Calculated properties

Ba1 Co1 La2(10-10) surface [P-3m1], 10.5 Å thin film | DFT-r2SCAN | DOS within ~0.2 eV of E$_{F}$ 1.131 states/eV per atom
Ni6HfGe4 [P-6m2] | vdW-DF-cx | DOS within ~0.4 eV of E$_{F}$ 0.506 states/eV per atom
Ca2ZrSnS6 [P21/c] | PET-OMAD-S (machine-learned potential) (remark: without LO-TO splitting) | highest Γ-point phonon frequency 366 cm-1
alpha-Si3N4 [P31c] | BLYP | calculated width of the largest electronic gap close to E$_{F}$ 4.961 eV | calculated HOMO-LUMO gap 4.961 eV [experiment: optical gap = 5.6 eV (powder, diffuse reflectance edge)]
Be1 Se2 Te1 Zn2 [P3m1], neutral V$_{\mathrm{Zn}}$ (next to 4 Se), 24-atom supercell | DFT-HSE06 | calculated width of the largest electronic gap close to E$_{F}$ 2.492 eV | calculated HOMO-LUMO gap 0.000 eV
Hf2 N2 O1 [I4/mmm], As$_{\mathrm{O}}$, 1 of 5 replaced | TM | total magnetization of the cell 1 μB | maximum atom-resolved spin moment 0.336 μB
Li1 N2 U1(001) surface [I4$_{1}$/amd], 13.8 Å thin film | PBEsol+D3(BJ) | work function 1.83 eV
MnPt5 [C2/m] | DFT-r2SCAN (remark: not the ground state) | cell parameter a 4.796 Å | unit cell dimension b 8.402 Å | unit-cell edge length c 4.789 Å | theoretical density 18.82 g/cm^3 | average nearest-neighbour interatomic distance 2.762 Å | cell angle beta (conventional cell) 109.6 degrees
Al3B5N5P3 [Cm] | r2SCAN+D3(BJ) | mean interlayer spacing ⟨d⟩ 11.32 Å
Br1 F3 Rb1 Sb1(010) surface [P-1], 6.8 Å thin film | DFT-PBEsol | electron affinity (EA) 2.16 eV
Na6S2O9 [I4/mmm] | DFT-PBEsol | spectral reflectance at 589 nm 5.599 % | refractive index at 589 nm 1.620 | extinction coefficient κ (λ = 589 nm) 0.000 | refractive index at 193 nm 1.736 | extinction coefficient κ (λ = 193 nm) 0.206
Ge2 I6 Sr1, neutral V$_{\mathrm{I}}$ (next to 1 Ge and 2 Sr) in a sheet, 27-atom supercell | DFT-PBEsol (remark: doubtful) | electron affinity (EA) 3.96 eV